Computed values

HSE06@PBE gives MgO2Zn (space group P-4m2) a calculated smallest direct gap of 3.592 eV. Measurements on MgO2Zn (alloy, P63mc) find a band gap of 4.5 eV (film).